Calculated properties

Compound; Space group; System; Functional; Remark; Volume [Å³ per atom]; experiment
ordered In0.5Ga0.5Te; P3m1; -; rev-vdW-DF2; -; 33.3; -
Si2CGe; P3m1; at 4 GPa; GGA-PBEsol; -; 14.4; -
LaYBr3Cl3; P-6; +1.5% biaxial strain in the (0001) plane; GGA-PBE; -; 28.5; -
VMnP; P4/nmm; +3% biaxial strain in the (110) plane; GGA-PBE; doubtful; 12.7; -
ordered Hf0.25Zr0.25Ti0.5N; Pmmm; +2.4% biaxial strain in the (100) plane; GGA-PBEsol; -; 10.9; -
ordered Ta0.5Nb0.5P; Cm; -; PET-OMat-S (machine-learned potential); -; 16.0; -
bcc cobalt metal; -; -; r²SCAN; -; 11.0; Co (Fm-3m): volume = 11.13 Å³/atom (diffraction)
YTi2TaO8; I-4m2; -; GGA-PBE; -; 12.7; -